formula; symmetry; case; theory; result; observed
TaNbRu2Cu4; Pmm2; -2% uniaxial strain along [001]; r²SCAN; "lattice constant a 3.683 Å; lattice constant b 3.921 Å; lattice constant c 7.526 Å; density 11.15 g/cm³; mean distance to the nearest neighbour 2.587 Å; shortest distance from Ta to its first shell of neighbours 2.533 Å"; -
Tl3SeO4F; I4/mcm; -; r²SCAN; "lattice constant a 7.547 Å; lattice constant c 11.83 Å; density 7.640 g/cm³; mean distance to the nearest neighbour 2.162 Å; shortest distance from O to its first shell of neighbours 1.661 Å; longest distance from O to its first shell of neighbours 1.661 Å"; -
CrTe5 (chromium telluride); #63; -; r2SCAN+rVV10; "lattice constant a 3.861 Å; lattice constant b 14.13 Å; lattice constant c 13.93 Å; density 6.031 g/cm³; mean distance to the nearest neighbour 2.807 Å"; -
Ni10SnSiSe4; Cmmm; -1.6% uniaxial strain along [001]; r2SCAN+rVV10; "lattice constant a 5.146 Å; lattice constant b 17.93 Å; lattice constant c 5.041 Å; density 7.494 g/cm³; mean distance to the nearest neighbour 2.364 Å; shortest distance from Ni to its first shell of neighbours 2.316 Å"; -
GaBr2I; #194; -; r²SCAN; "lattice constant a 4.649 Å; lattice constant c 17.30 Å; density 3.655 g/cm³; mean distance to the nearest neighbour 2.824 Å"; -
Mg6Si2NF; Fm-3m; +0.8% biaxial strain in the (111) plane; r²SCAN; "lattice constant a 8.557 Å; density 2.492 g/cm³; mean distance to the nearest neighbour 2.268 Å; shortest distance from Si to its first shell of neighbours 3.012 Å; longest distance from Si to its first shell of neighbours 3.038 Å; strain normal to the (111) plane -0.397 %"; -
Sn4GeTe5; #79; (001) plane strained biaxially by +1%; r²SCAN; "lattice constant a 10.06 Å; lattice constant c 6.375 Å; density 6.102 g/cm³; mean distance to the nearest neighbour 2.963 Å; shortest distance from Te to its first shell of neighbours 2.764 Å; longest distance from Te to its first shell of neighbours 3.610 Å"; -
ZnO (zinc oxide); #156; (0001) plane strained biaxially by +2.4%; r²SCAN; "lattice constant a 3.315 Å; lattice constant c 15.34 Å; density 5.556 g/cm³; mean distance to the nearest neighbour 1.993 Å; shortest distance from O to its first shell of neighbours 1.992 Å; longest distance from O to its first shell of neighbours 2.001 Å"; unstrained ZnO (zincite, P63mc): density 5.66 g/cm³ (293 K)
SrLaRu2Ge2; P4mm; -; r²SCAN; "lattice constant a 4.358 Å; lattice constant c 7.184 Å; density 6.984 g/cm³; mean distance to the nearest neighbour 2.706 Å"; -
Cs2HfCl4Br2; #12; -; HSE; "lattice constant a 13.05 Å; lattice constant b 7.516 Å; lattice constant c 6.387 Å; density 3.955 g/cm³; mean distance to the nearest neighbour 2.769 Å; β of the conventional cell 89.13 °"; -
InSe (indium selenide); #12; -2% [100] uniaxial strain; HSE06+D3; "lattice constant a 11.29 Å; lattice constant b 4.070 Å; lattice constant c 5.300 Å; density 5.583 g/cm³; mean distance to the nearest neighbour 2.655 Å; shortest distance from Se to its first shell of neighbours 2.655 Å"; unstrained InSe (rhombohedral, R3m): density 5.59 g/cm³
Cs2NaNF6; #225; pressure: 3 GPa; HSE; "lattice constant a 8.435 Å; density 4.614 g/cm³; mean distance to the nearest neighbour 2.106 Å; shortest distance from Cs to its first shell of neighbours 2.997 Å; longest distance from Cs to its first shell of neighbours 2.997 Å; change in volume -6.285 %"; -
Ca2LaInSi (calcium lanthanum indium silicide); #107; -; r²SCAN; "lattice constant a 4.671 Å; lattice constant c 13.61 Å; density 4.048 g/cm³; mean distance to the nearest neighbour 2.959 Å; shortest distance from In to its first shell of neighbours 2.609 Å; longest distance from In to its first shell of neighbours 2.609 Å"; -
Li2BaCd2Ge2 (lithium barium cadmium germanide); #166; -1% [1-100] uniaxial strain; GGA-PBEsol; "lattice constant a 4.521 Å; lattice constant c 25.86 Å; density 5.636 g/cm³; mean distance to the nearest neighbour 2.793 Å; shortest distance from Cd to its first shell of neighbours 2.673 Å; longest distance from Cd to its first shell of neighbours 2.794 Å"; unstrained Li2BaCd2Ge2 (R-3m): a = 4.593, c = 26.119 Å (single crystal, 200 K, single-crystal X-ray diffraction)
La2PAs; #166; -; GGA-PBEsol; "lattice constant a 4.272 Å; lattice constant c 20.94 Å; density 5.776 g/cm³; mean distance to the nearest neighbour 3.010 Å"; -
C9H8BrNO; #2; pressure: 4 GPa; r2SCAN+D3(BJ); "lattice constant a 7.004 Å; lattice constant b 7.115 Å; lattice constant c 8.671 Å; density 2.208 g/cm³; mean distance to the nearest neighbour 1.178 Å; shortest distance from C to its first shell of neighbours 1.077 Å"; C9H8BrNO (P-1): a = 7.471, b = 7.526, c = 9.411 Å (298 K, X-ray diffraction, on the paper's own axes)
Sc3VO6 (scandium vanadium oxide); #146; -; r²SCAN; "lattice constant a 5.272 Å; lattice constant c 14.12 Å; density 4.131 g/cm³; mean distance to the nearest neighbour 2.040 Å"; -
YPt3Ge; P4mm; -; r²SCAN; "lattice constant a 4.036 Å; lattice constant c 5.718 Å; density 13.31 g/cm³; mean distance to the nearest neighbour 2.508 Å"; -
SrCuFe2F8; Cmmm; -; r²SCAN; "lattice constant a 7.062 Å; lattice constant b 7.169 Å; lattice constant c 6.450 Å; density 4.219 g/cm³; mean distance to the nearest neighbour 2.041 Å"; -
La-In-Ga compound La6InGa; #187; pressure: 1 GPa; r²SCAN; "lattice constant a 7.201 Å; lattice constant c 5.466 Å; density 6.888 g/cm³; mean distance to the nearest neighbour 3.290 Å; shortest distance from Ga to its first shell of neighbours 3.312 Å; longest distance from Ga to its first shell of neighbours 3.604 Å"; -
CH3SiNO; #62; pressure: 4 GPa; r2SCAN+D3(BJ); "lattice constant a 7.464 Å; lattice constant b 5.698 Å; lattice constant c 6.499 Å; density 1.758 g/cm³; mean distance to the nearest neighbour 1.342 Å; shortest distance from N to its first shell of neighbours 1.189 Å"; CH3SiNO (Pnma): a = 7.96, b = 6.52, c = 7.1 Å (single crystal, 138 K, single-crystal X-ray diffraction, on the paper's own axes)
Hg-Sn-Bi compound HgSnBi2; #225; pressure: 3 GPa; r²SCAN; "lattice constant a 7.592 Å; density 11.19 g/cm³; mean distance to the nearest neighbour 3.287 Å; shortest distance from Sn to its first shell of neighbours 3.287 Å; longest distance from Sn to its first shell of neighbours 3.287 Å; change in volume -5.038 %"; -
Ti2AlN; P63/mmc; -0.75% biaxial strain in the (11-20) plane; r²SCAN; "lattice constant a 2.967 Å; lattice constant c 13.51 Å; density 4.383 g/cm³; mean distance to the nearest neighbour 2.252 Å; shortest distance from Al to its first shell of neighbours 2.800 Å; longest distance from Al to its first shell of neighbours 2.992 Å"; unstrained Ti2AlN (hexagonal H phase, P63/mmc): a = 2.991 Å, density 4.29 g/cm³ (calculated from lattice parameters)
Sc-Ni-Zn compound Sc3NiZn2; #164; -; r²SCAN; "lattice constant a 4.621 Å; lattice constant c 5.681 Å; density 5.127 g/cm³; mean distance to the nearest neighbour 2.810 Å; shortest distance from Zn to its first shell of neighbours 2.812 Å; longest distance from Zn to its first shell of neighbours 3.305 Å"; -
Mo2Re2S3Te5; #156; pressure: 2 GPa; r2SCAN+rVV10; "lattice constant a 3.388 Å; lattice constant c 26.00 Å; density 8.343 g/cm³; mean distance to the nearest neighbour 2.576 Å; shortest distance from Te to its first shell of neighbours 2.678 Å; longest distance from Te to its first shell of neighbours 2.707 Å"; -
TiZr2N (titanium zirconium nitride); #71; -; r²SCAN; "lattice constant a 3.327 Å; lattice constant b 4.089 Å; lattice constant c 9.963 Å; density 5.987 g/cm³; mean distance to the nearest neighbour 2.150 Å"; -
Ba3Ga4Ge2 (barium gallium germanide); #12; (001) plane strained biaxially by -1.5%; r²SCAN; "lattice constant a 12.53 Å; lattice constant b 4.306 Å; lattice constant c 9.172 Å; density 5.617 g/cm³; mean distance to the nearest neighbour 2.816 Å; shortest distance from Ba to its first shell of neighbours 3.484 Å"; -
ZrCuGe (zirconium copper germanide); #129; -; r²SCAN; "lattice constant a 3.811 Å; lattice constant c 6.721 Å; density 7.735 g/cm³; mean distance to the nearest neighbour 2.591 Å"; -
Ba2TaSnO6 (barium tantalum tin oxide); #123; -; r²SCAN; "lattice constant a 4.153 Å; lattice constant c 8.418 Å; density 7.668 g/cm³; mean distance to the nearest neighbour 2.212 Å"; -
In2Al4As3P3; #156; -; HSE; "lattice constant a 4.037 Å; lattice constant c 19.82 Å; density 3.891 g/cm³; mean distance to the nearest neighbour 2.422 Å; shortest distance from As to its first shell of neighbours 2.439 Å; longest distance from As to its first shell of neighbours 2.634 Å"; -
Sr3RuO6 (strontium ruthenium oxide); #12; -0.5% [100] uniaxial strain; r²SCAN; "lattice constant a 9.959 Å; lattice constant b 5.876 Å; lattice constant c 5.994 Å; density 5.204 g/cm³; mean distance to the nearest neighbour 2.090 Å; shortest distance from Sr to its first shell of neighbours 2.401 Å"; -
Sn4Hg2S3Te3; #6; -; HSE; "lattice constant a 7.570 Å; lattice constant b 4.373 Å; lattice constant c 11.07 Å; density 6.293 g/cm³; mean distance to the nearest neighbour 2.710 Å; β of the conventional cell 102.8 °"; -